Fe<sub>2</sub>Ir<sub>3</sub>PdNi<sub>2</sub> intermetallic in #25; WC (remark: not the ground state); density of states within about 0.2 eV of the Fermi level: 1.057 states/eV per atom; spin polarisation near the Fermi level: -5.16 %; largest spin moment on one atom: 2.918 μB
hafnium ruthenium nitride (HfRuN<sub>2</sub>) in #187; rVV10; density of states within about 0.2 eV of the Fermi level: 0.711 states/eV per atom
Ru3Pt in Pmm2; LAK; density of states within about 0.2 eV of the Fermi level: 1.095 states/eV per atom; mean Fermi velocity: 3.812 10⁵ m/s
WRuN in P4/nmm, -1.2% uniaxial strain along [100]; LDA; density of states within about 0.2 eV of the Fermi level: 0.713 states/eV per atom
bcc Mg; r2SCAN; density of states within about 0.2 eV of the Fermi level: 0.386 states/eV per atom; mean Fermi velocity: 11.44 10⁵ m/s; elastic constant C11: 39.31 GPa; elastic constant C12: 39.51 GPa; elastic constant C44: 35.96 GPa
MgHfNb2 in Pmm2, at 8 GPa; rSCAN; density of states within about 0.2 eV of the Fermi level: 0.946 states/eV per atom
Ca<sub>2</sub>Ag<sub>3</sub>Ga<sub>3</sub> intermetallic in #6, -1.5% biaxial strain in the (010) plane; PBE; density of states within about 0.2 eV of the Fermi level: 0.468 states/eV per atom; energy relative to the unstrained cell: 3.076 meV/atom; mean in-plane stress, positive in tension: -1.401 GPa
lithium magnesium antimonide (LiMgSb) in #129; PBE; density of states within about 0.2 eV of the Fermi level: 0.180 states/eV per atom
CoAl intermetallic in #166, -0.75% uniaxial strain along [11-20]; PBEsol; density of states within about 0.2 eV of the Fermi level: 0.898 states/eV per atom; mean Fermi velocity: 3.455 10⁵ m/s; spin polarisation near the Fermi level: -26.54 %; largest spin moment on one atom: 0.636 μB; energy relative to the unstrained cell: 0.365 meV/atom; uniaxial stress, positive in tension: -1.234 GPa
β-MnO<sub>2</sub>; PBEsol; density of states within about 0.2 eV of the Fermi level: 0.244 states/eV per atom; largest spin moment on one atom: 2.159 μB; vs experiment: ordered moment 2.34 μB (for Mn)
Zr<sub>2</sub>V<sub>2</sub>WRe intermetallic in #12; PBEsol; density of states within about 0.2 eV of the Fermi level: 0.803 states/eV per atom; shear modulus (Hill average): 65.01 GPa; Young's modulus (Hill average): 176.2 GPa
PbFeO2 in P4/mmm; PBEsol; density of states within about 0.2 eV of the Fermi level: 0.547 states/eV per atom; mean Fermi velocity: 3.177 10⁵ m/s; spin polarisation near the Fermi level: -71.60 %; largest spin moment on one atom: 2.829 μB